{"compound": "monoclinic KLuW", "method": "vdW-DF-cx", "longitudinal wave velocity vl [km/s]": 4.54, "transverse sound velocity vt [km/s]": 2.32, "Debye temperature [K]": 323, "experimental value": "Debye temperature 303 K (calorimetric, T^3 term of the low-temperature heat capacity)"}
{"compound": "spinel mercury chromium selenide", "method": "MS2", "longitudinal wave velocity vl [km/s]": 4.12, "transverse sound velocity vt [km/s]": 2.06, "Debye temperature [K]": 242, "experimental value": "Debye temperature 540 K (spinel, high temperature range)"}
{"compound": "CsCl-type cesium bromide", "space_group": "Pm-3m", "method": "r2SCAN+rVV10", "longitudinal wave velocity vl [km/s]": 2.69, "transverse sound velocity vt [km/s]": 1.56, "Debye temperature [K]": 153, "experimental value": "longitudinal speed of sound 2.478 km/s (CsCl type, single crystal, 298 K, Hill average of single-crystal constants, ultrasonic pulse), transverse speed of sound 1.393 km/s (CsCl structure, polycrystal, derived from elastic constants and density, VRH average), Debye temperature 151 K"}
{"compound": "cyclohexasulfur (sulphur)", "method": "rev-vdW-DF2", "longitudinal wave velocity vl [km/s]": 3.34, "transverse sound velocity vt [km/s]": 2.02, "Debye temperature [K]": 227, "experimental value": "S (α, orthorhombic, Fddd): Debye temperature 527 K (298 K)"}
{"compound": "full-Heusler Ni2HfSn", "space_group": "Fm-3m", "method": "rVV10", "longitudinal wave velocity vl [km/s]": 4.44, "transverse sound velocity vt [km/s]": 2.09, "Debye temperature [K]": 274, "experimental value": "Debye temperature 280 K (Heusler)"}
{"compound": "CaBi2", "space_group": "Cmcm", "method": "r²SCAN", "longitudinal wave velocity vl [km/s]": 2.76, "Debye temperature [K]": 151, "experimental value": "Debye temperature 157 K (orthorhombic ZrSi2 type, single crystal, calorimetric, low-temperature specific heat in 500 Oe)"}
{"compound": "B33 ZrNi", "space_group": "Cmcm", "method": "optB88-vdW", "longitudinal wave velocity vl [km/s]": 5.11, "transverse sound velocity vt [km/s]": 2.27, "Debye temperature [K]": 294, "experimental value": "Debye temperature 270 K (CrB type)"}
{"compound": "CsCl-type GdRh", "method": "r²SCAN", "longitudinal wave velocity vl [km/s]": 3.80, "transverse sound velocity vt [km/s]": 1.76, "Debye temperature [K]": 216, "experimental value": "Debye temperature 198 K (CsCl type, polycrystal, calorimetric, heat pulse calorimetry)"}